DFT results

[GGA-PBE] beta-NiMn: K0 = 148 GPa
[GGA-PBEsol] tetragonal ZnSn4S5 in I4/mmm, #139: crystal density = 5.050 g/cm3, average nearest-neighbour interatomic distance = 2.527 angstrom, a-axis length = 4.025 angstrom, c-axis lattice parameter = 28.43 angstrom, average distance from the S site to its 6 nearest neighbors = 2.850 angstrom
[GGA-PBEsol] B6N3AsP2 in Cm: density of states within about 0.4 eV of the Fermi energy = 0.042 states/eV per atom
[PET-OMat-S+D3(BJ) (machine-learned potential)] InOBr in Pmmn, +3% uniaxial strain along [010] (remark: without LO-TO splitting): ω_max(Γ) = 556 cm-1
[GGA-PBEsol] orthorhombic HfZrO4 in Pnc2, #30: atomic volume = 12.2 Å³ per atom
[optB88-vdW] hexagonal Pt5La in P6/mmm, #191, ε_[1-100] = -0.8%, uniaxial (remark: doubtful): density of states within about 0.2 eV of the Fermi energy = 0.750 states/eV per atom
[r2SCAN meta-GGA] hexagonal VC in P6_3/mmc, #194, atoms initially in the NiAs-type arrangement: D(EF) = 0.656 states/eV per atom, mean carrier speed at the Fermi energy = 3.056 10⁵ m/s
[GGA-PBE] cubic Ag2SeBr6 in Fm-3m, #225: hole effective mass (harmonic mean over directions) = 0.920 mₑ
[r2SCAN meta-GGA] GeBi2Te4, freestanding sheet: computed band gap = 0.57 eV
[DFT-LDA] Ti4Si3Ge in Cmmm: atomic volume = 14.1 Å³ per atom
[GGA-PBE] CO2 in Fd-3m: atomic volume = 10.7 Å³ per atom; vs experiment: CO2 (Pa-3): volume 14.82 Å³/atom (150 K, diffraction)
[PET-OMat-S (machine-learned potential)] orthorhombic Sn8AgPd in C222, #21: shear modulus (VRH average) = 11.78 GPa, VRH Young's modulus = 32.52 GPa
[SCAN] 4H-Si in P63/mmc: computed band gap = 0.81 eV; vs experiment: Si (phase not stated): band gap 1.12 eV (298 K, indirect, bulk)
[GGA-PBEsol] Ni8SiGe7 in Pm, +1.6% biaxial strain in the (001) plane: strain energy = 4.935 meV atom⁻¹, average in-plane stress (tensile positive) = 3.733 GPa
[GGA-PBEsol] rocksalt SrO: static dielectric constant κ = 19.4; vs experiment: static permittivity 13.3 (273 K, at 2 MHz)
[PET-OMAD-S (machine-learned potential)] hexagonal K5SeCl3 in P-62m, #189: softest optical mode frequency at q = 0 (negative if unstable) = -131.2 cm-1
[GGA-PBEsol] ZrSiO4 in C2, at 4 GPa: atomic volume = 14.0 Å³ per atom; vs experiment: ZrSiO4 (I41/amd) at ambient pressure: volume 10.99 Å³/atom (diffraction)
[GGA-PBE] L10 ZnPt, +1% equibiaxial strain in (001): atomic volume = 14.6 Å³ per atom; vs experiment: unstrained ZnPt (P4/mmm): volume 14.40 Å³/atom (diffraction)
[RPBE] PdPt3 in Pm-3m: softest optical mode frequency at q = 0 (negative if unstable) = 122.8 cm-1
[r²SCAN0] trigonal SnHfS3Se in P3m1, #156: computed Eg (direct) = 3.249 eV
[GGA-PBEsol] tetragonal ScCsRb2F6 in I4/m, #87, -2.4% equibiaxial strain in (110): atomic volume = 19.7 Å³ per atom
[PBE+D3(BJ)] trigonal Ag4ClI3 in P3m1, #156: K0 = 20 GPa
[PET-OMAD-S (machine-learned potential)] Ruddlesden-Popper Sr2SnO4 in I4/mmm, +0.8% biaxial strain in the (110) plane: strain energy = 1.271 meV atom⁻¹, average in-plane stress (tensile positive) = 1.714 GPa
[WC] trigonal CrWTaC in P-3m1, #164, P-3m1 configuration, 0% heteroatomic pairs: density of states within about 0.4 eV of the Fermi energy = 0.786 states/eV per atom